Calculated properties

The Ge_Sn defect (site 1 of 2) in BaSe4Sn2Sr [P2/m] (1 in 8) was studied in r²SCAN-L, where its theoretical widest gap near the Fermi level equals 1.284 eV and its theoretical gap between filled and empty levels equals 1.284 eV. Al2Ga2InP5 [I-4m2] was studied in hybrid DFT (HSE06), where its theoretical widest gap near the Fermi level equals 2.094 eV and its theoretical gap between filled and empty levels equals 2.094 eV. Within hybrid DFT (HSE06), Rb2LiAsO4 [Cmc21] is found to have a theoretical widest gap near the Fermi level of 5.608 eV and a theoretical gap between filled and empty levels of 5.608 eV. The Zr_Mo defect in alpha-MoO3 (12.5% Zr) was studied in HSE12 (remark: doubtful), where its theoretical widest gap near the Fermi level equals 1.902 eV. As measured, undoped MoO3 (orthorhombic alpha-MoO3, Pnma) has a band gap of 3.2 eV.